Calculated properties

r²SCAN run on tetragonal Hf2ZrAgN (space group #123) finished: nearest-neighbour bond length d(Hf–N) = 2.20 angstrom, nearest-neighbour bond length d(Zr–N) = 2.23 angstrom, nearest-neighbour bond length d(Zr–Ag) = 3.11 angstrom
HSE run on tetragonal Rb4Ni3F10 (space group #139) finished: highest Ni on-site moment magnitude within atom-centered spheres = 1.76 μ_B
r²SCAN run on rhombohedral Sr6BiAl(BO3)6 (space group #148) finished: electron density-of-states effective mass = 12 m_0, conduction-band effective DOS at room temperature = 1.1e+21 cm^-3, spacing of the two lowest CBs = 0.00 eV, m_h* = 4.0 m_0, density of states effective mass of holes = 7.4 m_0, VB effective density of states at room temperature = 5e+20 cm^-3
r2SCAN+rVV10 run on monoclinic La4PtPSe2 (space group #10) finished: volume-normalised absorption cross-section of a small spherical particle in water over 400–700 nm = 10 μm²/μm³, volume-normalised absorption cross-section of a small spherical particle in water over 700–1350 nm = 14 μm²/μm³
r²SCAN run on rhombohedral EuAl2As2O7 (space group #155) finished: E_form = -2.50 eV atom⁻¹
r²SCAN run on orthorhombic HfZn5 (space group #65) finished: volume-normalised absorption cross-section of a small spherical particle in water over 400–700 nm = 14 μm²/μm³, volume-normalised absorption cross-section of a small spherical particle in water over 700–1350 nm = 5.2 μm²/μm³
r²SCAN run on NiSiAsP2 (space group Cm) finished: nearest-neighbour bond length d(Ni–P) = 2.26 angstrom, nearest-neighbour bond length d(Ni–Si) = 2.28 angstrom, nearest-neighbour bond length d(Si–P) = 2.29 angstrom, nearest-neighbour bond length d(As–P) = 2.36 angstrom
r2SCAN+rVV10 run on monoclinic Ag2Hg2US6 (space group #12) finished: E_form = -0.54 eV atom⁻¹
r²SCAN run on cubic Sr2Ca6P (space group #225) finished: CIE 1976 lightness = 74, CIELAB a* = -3, b* coordinate in CIELAB colour space = 17, C* (CIELAB color) = 17
r²SCAN run on Sr2Cu4ZnSi3 (space group P-4m2) finished: mean Sr Bader volume = 17.3 Å³, mean Cu Bader volume = 16.1 Å³, mean Zn Bader volume = 15.7 Å³, mean Si Bader volume = 19.9 Å³
r²SCAN run on tetragonal YPd14Bi (space group #123) finished: average interband ε₂ between 800 and 2500 nm = 54
r²SCAN run on trigonal La2NiPd3Al2 (space group #156) finished: La 5d PDOS at E_F (states/eV/La atom) = 0.63, La 4f PDOS at E_F (states/eV/La atom) = 0.091, Ni 3d PDOS at E_F (states/eV/Ni atom) = 0.40, Pd 4d PDOS at E_F (states/eV/Pd atom) = 0.15, Al 3p PDOS at E_F (states/eV/Al atom) = 0.61
r²SCAN run on Sr2PdZnN (space group P21/m) finished: unscreened plasma energy of the conduction electrons = 3.28 eV, lowest principal unscreened plasma frequency = 1.61 eV, lowest plasmon energy ħω_pl = 9.76 eV, total solar absorptance of an opaque surface = 58 %, daylight transmittance of a 10 nm film = 39 %, energy width ΔE of the hyperbolic window = 0.67 eV
r²SCAN run on tetragonal ordered Ti2Ge0.5Si0.5 (space group #124) finished: interband part of Im ε(ω) at a photon energy of 0.5 eV = 46, interband part of Im ε(ω) at a photon energy of 0.75 eV = 40, interband part of Im ε(ω) at a photon energy of 1 eV = 32, interband part of Im ε(ω) at a photon energy of 1.25 eV = 27, interband part of Im ε(ω) at a photon energy of 1.5 eV = 23, interband part of Im ε(ω) at a photon energy of 2 eV = 21
r²SCAN run on FrTl(SO4)2 (space group R-3) finished: conduction-band effective mass = 1.70 m_0
r2SCAN+rVV10 run on tetragonal SrRuSb2 (space group #129) finished: Sr 4d PDOS at E_F (states/eV/Sr atom) = 0.27, Ru 4d PDOS at E_F (states/eV/Ru atom) = 0.58, Sb 5s PDOS at E_F (states/eV/Sb atom) = 0.019, Sb 5p PDOS at E_F (states/eV/Sb atom) = 0.31
r2SCAN+rVV10 run on triclinic KHg2SnBr8 (space group #2) finished: E_form = -0.80 eV atom⁻¹
r²SCAN run on triclinic Ti5Mo (space group #2) finished: C44 = 46.6 GPa, C55 = 61.6 GPa, C66 = 51.4 GPa, C14 = 4.7 GPa, C15 = -1.7 GPa, C16 = -5.0 GPa
HSE run on monoclinic CsZnZrTe3 (space group #11) finished: computed E_g = 0.00 eV
r²SCAN run on Zr4InGaN2 (space group P-6m2) finished: product of resistivity and electron mean free path along the least favourable axis = 79.8 ×10⁻¹⁶ Ω m²
HSE run on La3PS2 (space group Immm) finished: computed E_g = 0.00 eV
r2SCAN+rVV10 shifted to the HSE06 gap run on trigonal Tb2CBrCl (space group #156) (remark: 4f levels left out) finished: computed absorption onset relative to the band gap = 0.03 eV, photon energy at which the direct absorption coefficient reaches 10 μm⁻¹ = 1.52 eV, direct contribution to the absorption coefficient at 589 nm = 18 per μm, ideal solar conversion efficiency of a 0.5 micron thick PV cell without phonon-assisted absorption = 31.4 %
r2SCAN+rVV10 run on monoclinic Mg(HSO4)2·H2O (space group #14) finished: cell volume per atom = 9.8 Å3/atom [lab value: volume 10.22 Å³/atom (diffraction)]
r2SCAN+U run on monoclinic Y4U2O11 (space group #5) finished: total magnetic moment per atom = 0.12 μ_B/atom
r²SCAN run on TiPt3Ga (space group C2/c) finished: computed E_g = 0.00 eV
r2SCAN+rVV10 run on rhombohedral Sr2NiPt (space group #160) finished: product of resistivity and electron mean free path along the least favourable axis = 53.5 ×10⁻¹⁶ Ω m²
r²SCAN run on Zr2CP (space group P63/mmc) finished: interband part of Im ε(ω) at a photon energy of 3 eV = 14, interband part of Im ε(ω) at a photon energy of 5 eV = 9.7
r2SCAN+rVV10 run on trigonal K3As2Br6Cl3 (space group #164) finished: barycentre of the filled part of the Br 4p band referenced to the valence band edge E_v = -2.14 eV, per-atom electron population of the occupied Cl(3p) states = 5.5, barycentre of the filled part of the Cl 3p band referenced to the valence band edge E_v = -2.32 eV
r²SCAN run on rhombohedral Hf3MnFe8 (space group #160) finished: shear modulus G = 93.2 GPa, tensile modulus = 233 GPa, Poisson's ratio σ = 0.25, mass density = 10.2 g cm⁻³, inverse volume compressibility = 154 GPa, universal elastic anisotropy (A_U) = 0.10
r²SCAN run on monoclinic Zr2GaSn (space group #11) finished: average interband ε₂ between 800 and 2500 nm = 24
r2SCAN+rVV10 run on LaPdSb (space group P63/mmc) finished: CIE 1976 lightness = 72, CIELAB a* = 7, b* coordinate in CIELAB colour space = 5, C* (CIELAB color) = 8
r²SCAN run on LiAgTe (space group F-43m) finished: nearest-neighbour bond length d(Ag–Te) = 2.86 angstrom, nearest-neighbour bond length d(Li–Te) = 2.86 angstrom